scheelite-type YVO4 (I41/a)
functional: GW (G0W0@r²SCAN)
theoretical widest band gap in the vicinity of the Fermi level: 4.742 eV
theoretical energy gap between occupied and unoccupied states: 4.742 eV
experiment: YVO4 (zircon, I41/amd): band gap 3.8 eV (single crystal, optical absorption and reflectance)

PtHf2Se4Te2, substitutional iodine impurity at the tellurium site (next to 2 Hf and 1 Pt) in a sheet, on 1 of 10 sublattice sites
functional: DFT-r2SCAN
theoretical widest band gap in the vicinity of the Fermi level: 0.457 eV
theoretical energy gap between occupied and unoccupied states: 0.000 eV

TiAg2MgSe4 (I-4, no. 82)
functional: PBE0
theoretical widest band gap in the vicinity of the Fermi level: 2.742 eV
theoretical energy gap between occupied and unoccupied states: 2.742 eV

AgP2BiS6 (P-1)
functional: HISS
theoretical widest band gap in the vicinity of the Fermi level: 2.439 eV
theoretical energy gap between occupied and unoccupied states: 2.439 eV
experiment: band gap 1.7 eV (powder, 295 K, diffuse reflectance)

Ga2In3As3Sb2 (F222, no. 22)
functional: DFT-HSE06
theoretical widest band gap in the vicinity of the Fermi level: 0.260 eV
theoretical energy gap between occupied and unoccupied states: 0.260 eV

HfTiO4 (hafnium titanate) (Pnc2, no. 30)
functional: LDA+U
theoretical widest band gap in the vicinity of the Fermi level: 3.491 eV
theoretical energy gap between occupied and unoccupied states: 3.491 eV
experiment: HfTiO4 (orthorhombic, Pbcn): optical gap 3.42 eV (film, as deposited, indirect allowed transition, XPS Hf:Ti 0.48:0.52, optical absorption)

Rb2Cu2TiS4 (P42/mcm)
functional: DFT-HSE06
theoretical widest band gap in the vicinity of the Fermi level: 2.630 eV
theoretical energy gap between occupied and unoccupied states: 2.630 eV
experiment: optical gap 2.19 eV (at an unstated temperature, from optical measurements)

stannite-type copper zinc germanium sulfide, substitutional tungsten impurity at the germanium site, on 1 of 4 sublattice sites
functional: r²SCAN+D3(BJ)-ATM
theoretical widest band gap in the vicinity of the Fermi level: 0.215 eV
theoretical energy gap between occupied and unoccupied states: 0.215 eV
experiment: undoped Cu2ZnGeS4 (stannite, I-42m): band gap 2.25 eV (300 K, direct)

Al3Ga5P2As6 (Pm, no. 6), substitutional silicon impurity at the gallium site (site 5 of 5), on 1 of 10 sublattice sites
functional: DFT-r2SCAN
theoretical widest band gap in the vicinity of the Fermi level: 0.962 eV
theoretical energy gap between occupied and unoccupied states: 0.000 eV

CuBS2 (I-42d, no. 122), substitutional tellurium impurity at the copper site, on 1 of 8 sublattice sites
functional: DFT (LDA)
remark: doubtful
theoretical widest band gap in the vicinity of the Fermi level: 0.608 eV
experiment: CuBS2 (I-42d): optical gap 3.61 eV (at an unstated temperature, by diffuse reflectance, on a powder)

Te2Br (ditellurium bromide) (Pnma, no. 62), substitutional chlorine impurity at the bromine site (site 2 of 2), on 1 of 16 sublattice sites
functional: DD-r²SCANH
theoretical widest band gap in the vicinity of the Fermi level: 0.829 eV
theoretical energy gap between occupied and unoccupied states: 0.829 eV
experiment: undoped Te2Br (phase not stated): optical gap 0.6 eV (powder, diffuse reflectance)

SnCdRb2Cl6 (R-3, no. 148), substitutional calcium impurity at the rubidium site, on 1 of 8 sublattice sites
functional: r²SCAN-L
theoretical widest band gap in the vicinity of the Fermi level: 2.386 eV
theoretical energy gap between occupied and unoccupied states: 0.000 eV

Ni3Mg2O8 (C2/m, no. 12)
functional: SCAN0
theoretical widest band gap in the vicinity of the Fermi level: 3.569 eV
theoretical energy gap between occupied and unoccupied states: 3.569 eV

Al2Te5 (C2/m, no. 12), substitutional indium impurity at the aluminum site, on 1 of 10 sublattice sites
functional: DFT (LDA)
theoretical widest band gap in the vicinity of the Fermi level: 0.782 eV
theoretical energy gap between occupied and unoccupied states: 0.782 eV

Zn4Cd4S5Te3 (P3m1, no. 156), neutral vacant zinc site (next to 3 S and 1 Te), 48-atom supercell
functional: HISS
remark: doubtful: a hybrid seldom loses a moment, so this one has probably kept a false state from its start
theoretical widest band gap in the vicinity of the Fermi level: 1.344 eV
theoretical energy gap between occupied and unoccupied states: 0.000 eV
net spin magnetization integrated over the cell: 0.000 μ_B
maximum local spin moment: 0.117 μ_B

hexagonal rubidium hexafluorogermanate (P6_3mc, no. 186), neutral vacant fluorine site (5-fold site), 36-atom supercell
functional: DFT-HSE06
theoretical widest band gap in the vicinity of the Fermi level: 4.123 eV
theoretical energy gap between occupied and unoccupied states: 2.081 eV
net spin magnetization integrated over the cell: 1 μ_B
maximum local spin moment: 0.169 μ_B